crystal	space group	system	lab value	method	remark	highest-frequency Γ mode without LO–TO splitting [cm-1]
tetragonal TaP (tantalum phosphide)	I41md	[100] axis strained uniaxially by -1.5%	unstrained TaP (I41md): highest zone-centre phonon 411 cm⁻¹ (single crystal, Raman at room temperature)	DFT-PBEsol	without LO-TO splitting	411
hexagonal Ru3Rh	P-6m2	-	-	DFT-PBEsol	without LO-TO splitting	269
tetragonal Na4IrO4	I4/m	15 GPa	-	PET-OMAD-S (machine-learned potential)	without LO-TO splitting	768
orthorhombic NaLiIn2Se4	C2221	-	-	PET-OMat-S (machine-learned potential)	without LO-TO splitting	308
monoclinic Zn2Hg2S2TeSe	Pm	-	-	PET-OMat-S (machine-learned potential)	without LO-TO splitting	281
zinc-blende AlAs	F-43m	+3% uniaxial strain along [001]	unstrained AlAs (zinc blende, F-43m): highest zone-centre phonon 363 cm⁻¹ (Raman)	PBE+D3(BJ)	without LO-TO splitting	357
rhombohedral CuSbOS	R3m	8 GPa	-	SevenNet-0 (machine-learned potential)	without LO-TO splitting	299
ZrSi	Cmmm	-	-	PET-OMat-S (machine-learned potential)	without LO-TO splitting	339
trigonal Zr3Mo3C2N4	P3m1	-	-	PET-MAD-S 1.6 (machine-learned potential)	without LO-TO splitting	624
orthorhombic ordered AlP0.8As0.2	Imm2	-	-	SevenNet-l3i5 (machine-learned potential)	without LO-TO splitting	407
orthorhombic MoAg	Cmmm	[100] axis strained uniaxially by -1.2%	-	DFT-PBEsol	without LO-TO splitting	211
ε-FeSi	P213	-	highest zone-centre phonon 436 cm⁻¹ (cubic B20, Raman scattering)	vdW-DF2	without LO-TO splitting	444
cubic Cu2AuIn	F-43m	8 GPa	-	DFT-PBEsol	without LO-TO splitting	187
HfVSi2	Pmmm	-	-	DFT-r2SCAN	without LO-TO splitting	395
Li6CdZn	R-3m	-	-	MACE-MPA-0 (machine-learned potential)	without LO-TO splitting	343
cubic B4AsN3	P-43m	-	-	MACE-MPA-0 (machine-learned potential)	without LO-TO splitting	826